Computed values

| formula | space group | system | experimental value | functional | remark | computed band gap [eV] |
|---|---|---|---|---|---|---|
| Cs$_3$FO$_4$S | No. 215 | - | - | PBEsol+D4 | - | 4.7 |
| rocksalt magnesium selenide | No. 225 | (001) plane strained biaxially by -3%, remaining dimensions unchanged | unstrained MgSe (zincblende, F-43m): band gap = 4.0 eV | hybrid DFT (HSE06) | - | 2.6 |
| Be$_2$N$_3$P | No. 36 | at 5 gigapascals | - | HISS | - | 7.1 |
| Ca$_2$Cu$_3$Y | No. 123 | constrained to the Ca$_2$YZn$_3$ lattice | - | hybrid DFT (HSE06) | - | 0.0 |
| Br$_2$SeSr$_2$ | No. 12 | - | - | r2SCAN+D3(BJ) | - | 3.9 |
| gallium(III) oxide | No. 148 | constrained to the Al$_2$O$_3$ lattice | unstrained Ga2O3 (β, monoclinic): band gap = 4.8 eV (approximate) | hybrid DFT (HSE06) | - | 6.0 |
| beta-tungsten disilicide | - | +1.6% uniaxial deformation along [11$\bar{2}$0], cell otherwise fixed | WSi2 (hexagonal, P6222): band gap = 0.4 eV (film, resistivity vs temperature) | DFT (r2SCAN) | doubtful: the gap is so narrow that the bands may be crossed or inverted | 0.1 |
| B1 lead selenide | - | - | band gap = 0.27 eV (approximate) | MGGAC | - | 0.9 |
| AlAsIn$_4$P$_4$ | No. 44 | (010) in-plane biaxial strain of +3% | - | DFT (r2SCAN) | - | 0.8 |
| M'-yttrium tantalate | No. 13 | - | optical gap = 5.1 eV (at an unstated temperature, from absorption and luminescence, on a powder) | hybrid DFT (HSE06) | - | 5.7 |
| hexagonal GePd$_2$ | - | (0001) in-plane biaxial strain of +2% | - | r2SCAN+SOC | - | 0.0 |
| BeCdGeOS$_3$ | No. 1 | (010) in-plane biaxial strain of -2% | - | DD-RSH-CAM | - | 3.5 |
| GeLi$_2$S$_4$Th | No. 10 | - | - | revTPSS | - | 1.2 |
| AlAuPd$_2$ | No. 123 | - | - | hybrid DFT (HSE06) | - | 0.0 |
| chalcopyrite magnesium silicon arsenide | - | - | band gap = 1.83 eV | hybrid DFT (HSE06) | - | 1.8 |
| GaAlNP | P3m1 | on the lattice of GaAlNAs | - | hybrid DFT (HSE06) | - | 0.0 |
| SeSiY$_2$ | No. 166 | constrained to the Sc$_2$SiSe lattice | - | hybrid DFT (HSE06) | - | 0.0 |
| Li$_3$O$_4$Rh | No. 65 | (010) in-plane biaxial strain of +2% | - | r2SCAN+D3(BJ) | - | 0.9 |
| As$_3$B$_5$PSb | No. 160 | - | - | HISS+SOC | - | 1.2 |
| TiSi3C4 | R3m | at 8 GPa | - | hybrid DFT (HSE06) | - | 1.9 |
| AlN | Fm-3m | +1.6% uniaxial strain along [111], other dimensions held | unstrained AlN (phase not stated): band gap = 6.2 eV (298 K, second group's measurement, ±0.1 eV, optical absorption) | hybrid DFT (HSE06) | - | 5.8 |
| Pt$_2$Zr | No. 139 | - | - | hybrid DFT (HSE06) | - | 0.0 |
| zirconium disulfide | No. 186 | +3.6% [0001] uniaxial strain | unstrained ZrS2 (C6, P-3m1): band gap = 1.68 eV (indirect) | DD-r2SCANH | doubtful: the step to a band edge, which was taken from another method's bands, may not hold here | 2.1 |
| AlCd$_2$ | No. 65 | constrained to the Zn$_2$Al lattice | - | HISS | - | 0.0 |
| CaNi₂P₂ | Fmmm, no. 69 | on the lattice of SmNi2P2 | - | hybrid DFT (HSE06) | - | 0.0 |
| SbBr3 | P-1 | at 4 GPa | - | HSE06+D3(BJ) | - | 2.6 |
| H$_2$Na$_2$S | No. 15 | - | - | evGW0@r2SCAN | - | 6.2 |
| O$_2$SSeSnSr$_2$ | No. 8 | (100) in-plane biaxial strain of -1% | - | hybrid DFT (HSE06) | - | 3.1 |
| ScAl2N3 | P-6m2 | -0.75% uniaxial strain along [1-100] | - | DFT (r2SCAN) | - | 2.8 |
| Sr2GeSe4 | Ama2 | - | band gap = 2.0 eV (optical) | r2SCANh | - | 2.8 |
| Br$_5$CdClRbY | No. 1 | -1% [001] uniaxial strain | - | hybrid DFT (HSE06) | - | 4.6 |
| wadsleyite (Mg2SiO4) | Imma | - | Mg2SiO4 (forsterite, Pnma): band gap = 7.8 eV | evGW0@r2SCAN | - | 8.1 |